C6H8ClNO3 (P21/c): calculated and measured properties

### Volume
| source | value | notes |
|---|---|---|
| experiment | 10.65 Å³/atom | 298 K, diffraction |
| r²SCAN+rVV10 | 9.98 Å³/atom | calculated |